SCAN run on Mo2Co [Fm-3m, cubic], at p = 6 GPa finished: computed energy band gap = 0.00 eV
BLYP run on Sn5C3 [P-43m, cubic] finished: DOS within ~0.2 eV of EF = 0.216 states/eV per atom, shear modulus (VRH average) = 32.62 GPa, aggregate Young's modulus Y (VRH) = 82.53 GPa, elastic stiffness constant C11 = 93.37 GPa, elastic stiffness constant C12 = 41.15 GPa, elastic stiffness constant C44 = 37.85 GPa
DFT-PBE run on hcp platinum finished: volume = 15.7 Å³/atom [expt.: Pt (Fm-3m): volume = 15.08 Å³/atom (diffraction)]
DFT (LDA) run on Lu2GaScO6 [P-6m2, hexagonal], sheared by +1.5% between the [11-20] and [1-100] axes finished: hole eff. mass (directional harmonic avg.) = 1.403 m_0, ΔE vs. the undeformed cell = 0.584 meV atom⁻¹, shear component of the stress tensor = 1.030 GPa
SevenNet-0 (machine-learned potential) run on rutile NbO2 [P42/mnm] finished: volume = 12.2 Å³/atom [expt.: NbO2 (I41/a): volume = 11.72 Å³/atom (diffraction)]
HSE06@PBE run on spinel cadmium gallium oxide, +1% uniaxial deformation along [110] (remark: doubtful: the k-points may have missed a band edge, or a crossing of bands) finished: computed energy band gap = 3.00 eV [expt.: unstrained CdGa2O4 (Fd-3m): band gap = 3.5 eV (powder, diffuse reflectance)]
HSE06@PBE run on In3GaSe4 [P3m1], +1% biaxial strain in the (0001) plane finished: computed smallest direct gap = 0.680 eV
DFT-PBE run on Pd2Pt2GeSi [P-6m2] (remark: doubtful: it includes the strain energy of another functional's geometry) finished: ΔEf = -0.27 eV atom⁻¹
GFN1-xTB (tight binding) run on W2MoReS8 [Pmm2, orthorhombic], +0.75% uniaxial deformation along [100] (remark: doubtful: it relaxed to a cell whose proportions differ from the given one's by over 8%) finished: DOS within ~0.4 eV of EF = 0.213 states/eV per atom, ΔE vs. the undeformed cell = 0.299 meV atom⁻¹, σ (uniaxial, tension positive) = 0.885 GPa
MACE-MPA-0 (machine-learned potential) run on Ba2ZnN2 [I4/mmm, tetragonal] finished: minimum optical phonon frequency ω_min at the Γ point (imaginary modes negative) = 69.51 1/cm
revPBE run on ScHfCo4 [F-43m, cubic] (remark: doubtful: it includes the strain energy of another functional's geometry) finished: ΔEf = -0.27 eV atom⁻¹
r2SCAN+SOC run on HfNbTi2Si4 [Pmmm], at 6 GPa finished: DOS within ~0.2 eV of EF = 0.496 states/eV per atom
DFT-PBEsol run on Sc2GeSiO7 [Cm, monoclinic] (remark: doubtful) finished: hole eff. mass (directional harmonic avg.) = 2.946 m_0
DFT-PBE run on Al2CS [R3m, rhombohedral], +1% uniaxial deformation along [1-100] (remark: without LO-TO splitting) finished: highest optical phonon frequency at Γ = 718 1/cm
DFT-PBE run on cobalt metal [Fm-3m, cubic] finished: elastic stiffness constant C12 = 173.1 GPa, elastic stiffness constant C44 = 147.7 GPa, largest local spin magnetic moment μ_spin = 1.736 Bohr magnetons, Voigt-Reuss-Hill Poisson ratio ν_VRH = 0.290, longitudinal wave velocity of the polycrystalline aggregate = 6.271 km/s, transverse sound velocity vt of the polycrystalline aggregate = 3.407 km/s [expt.: C12 = 160 GPa (298 K), C44 = 92 GPa (298 K), Poisson's ratio = 0.337 (β (fcc), 298 K); Co (P63/mmc): transverse speed of sound = 3.1 km/s (293 K); Co (cubic close-packed (fcc), nanocrystalline, Fm-3m): ordered moment = 1.8 μB (film, 21.6 nm, for Co, 300 K, SQUID magnetometry); Co (fcc + hcp): longitudinal speed of sound = 5.749 km/s (polycrystal, cast, mixed 33% fcc and 67% hcp)]
DFT (r2SCAN) run on WSSe, 2D sheet, under an in-plane biaxial strain of -2% (remark: without LO-TO splitting) finished: highest optical phonon frequency at Γ = 427 1/cm
r2SCAN+D3(BJ) run on W2Sn2S5Te3 [P3m1, trigonal], under biaxial strain of +1% in the (0001) plane finished: perpendicular strain ε⊥ along the (0001) normal = -0.482 %
vdW-DF-C09 run on L10 NiFe [P4/mmm] (remark: doubtful: it includes the strain energy of another functional's geometry) finished: ΔE relative to C2/m = -37.67 meV atom⁻¹
SevenNet-l3i5 (machine-learned potential) run on WRuIr2O8 [Pmmm, orthorhombic] finished: volume = 11.3 Å³/atom
MACE-MPA-0 (machine-learned potential) run on gadolinium copper oxide [I4/mmm, tetragonal], -1.5% uniaxial deformation along [110] finished: ΔE vs. the undeformed cell = 2.566 meV atom⁻¹, σ (uniaxial, tension positive) = -4.219 GPa
DFT-PBE run on HfVO4 [P-4m2] finished: largest local spin magnetic moment μ_spin = 0.872 Bohr magnetons
DFT-PBEsol run on Co2GeSi [P21, monoclinic], -1.2% uniaxial deformation along [001] finished: lattice parameter a = 4.497 Å, b lattice parameter = 4.490 Å, c = 8.851 Å, ρ = 8.123 g cm⁻³, mean distance to the closest neighbouring atom = 2.314 Å, shortest Si–X distance (X in the first shell) = 2.288 Å
SevenNet-0 (machine-learned potential) run on cinnabar-type mercuric telluride, under biaxial strain of -0.5% in the (0001) plane finished: volume = 33.0 Å³/atom [expt.: unstrained HgTe (F-43m): volume = 34.01 Å³/atom (diffraction)]
DFT-PBEsol run on TiVCN [P4/mmm, tetragonal], +1% uniaxial deformation along [001] finished: lattice parameter a = 2.962 Å, c = 4.177 Å, ρ = 5.655 g cm⁻³, mean distance to the closest neighbouring atom = 2.088 Å, shortest N–X distance (X in the first shell) = 2.088 Å, largest N–ligand distance in the first coordination shell = 2.095 Å
PBE+D3(BJ) run on Ga2AlB3N6 [Amm2, orthorhombic] finished: electron effective mass = 0.49 m_0
PBE+D3(BJ) run on LiAg2F6 [P321] finished: DOS within ~0.2 eV of EF = 0.447 states/eV per atom
rev-vdW-DF2 run on MoWTe4 [P-6m2, hexagonal] finished: computed energy band gap = 0.74 eV
MACE-MPA-0 (machine-learned potential) run on HfZr2O6 [P-3m1] finished: volume = 11.3 Å³/atom
DFT-PBEsol run on TiTaC2 [P4/mmm, tetragonal] finished: ρ = 10.00 g cm⁻³, mean distance to the closest neighbouring atom = 2.183 Å
DFT-PBEsol run on Zn3SSe2 [P3m1, trigonal], +0.5% uniaxial deformation along [1-100] finished: minimum optical phonon frequency ω_min at the Γ point (imaginary modes negative) = 47.82 1/cm, average high-frequency dielectric constant = 6.982, direction-averaged n(0) = 2.642
DFT (r2SCAN) run on Sr3CoSi2O8 [C2/c, monoclinic] finished: largest local spin magnetic moment μ_spin = 2.720 Bohr magnetons
DFT-PBEsol run on Ni2GeSi [Pmc21, orthorhombic], under biaxial strain of +2.4% in the (001) plane finished: DOS within ~0.2 eV of EF = 0.317 states/eV per atom, ΔE vs. the undeformed cell = 11.02 meV atom⁻¹, avg. in-plane stress (+ = tension) = 5.674 GPa